DFT results

| formula | symmetry | case | functional | remark | result | experimental value |
|---|---|---|---|---|---|---|
| Cd₂HgS₂Se | #8 | - | HSE06 hybrid DFT | - | frequency of the highest optical mode at Γ in the computed cell 281.9 1/cm | - |
| YScAlN₃ | #156 | -2% uniaxial strain along [0001] | DFT (PBEsol) | - | calculated band gap Eg 0.2 eV | - |
| InAl3P2Sb2 | Cm | +0.75% shear strain between [010] and [001] | HSE06 hybrid DFT | - | calculated lowest direct bandgap 1.323 eV; total energy per atom referenced to zero strain 0.162 meV atom⁻¹; tangential stress 0.268 GPa | - |
| FeIr₇ | #225 | at 20 GPa | DFT (PBEsol) | not the ground state; doubtful | average DOS within approximately ±0.2 eV of the Fermi level 1.024 states/eV per atom | - |
| orthorhombic tridymite (SiO₂) | #20 | - | RS-DDH | - | calculated lowest direct bandgap 10.18 eV | SiO2 (P42/mnm): optical gap 8.75 eV (single crystal, 290 K, optical absorption threshold) |
| Sc2InGaN4 | P2/m | - | r2SCAN meta-GGA | without LO-TO splitting | maximum zone-center phonon frequency (no LO-TO splitting) 665 1/cm | - |
| FrPtH₂ | #63 | - | HSEsol | doubtful: the k-mesh, or the interpolation on it, may be too coarse | average DOS within approximately ±0.2 eV of the Fermi level 0.155 states/eV per atom | - |
| Zr₂N₂O | #139 | +1.6% biaxial strain in the (001) plane | r²SCAN0 | - | calculated lowest direct bandgap 3.941 eV | - |
| Sr₂CrNbO₆ | #12 | at 4 GPa | DFT (PBEsol) | not the ground state | magnetic moment per atom 0.3 Bohr magnetons per atom | - |
| CaMgTe₂ | #166 | - | MGGAC | - | directional harmonic mean hole mass ⟨1/mh*⟩⁻¹ 0.429 mₑ | - |
| Sc3GeSe2 | Immm | - | DFT-LDA | - | average DOS within approximately ±0.2 eV of the Fermi level 0.328 states/eV per atom; modulus of rigidity (Hill average) 60.72 GPa; isotropic Young's modulus in the Voigt–Reuss–Hill (VRH) scheme 149.6 GPa; isotropic Poisson ratio (VRH) 0.232; speed of sound (longitudinal, polycrystalline) 5.759 km/s; speed of sound (shear waves, polycrystal) 3.403 km/s | - |
| hexagonal Li3P | P63/mmc | - | SCAN | - | directional harmonic mean hole mass ⟨1/mh*⟩⁻¹ 0.667 mₑ | - |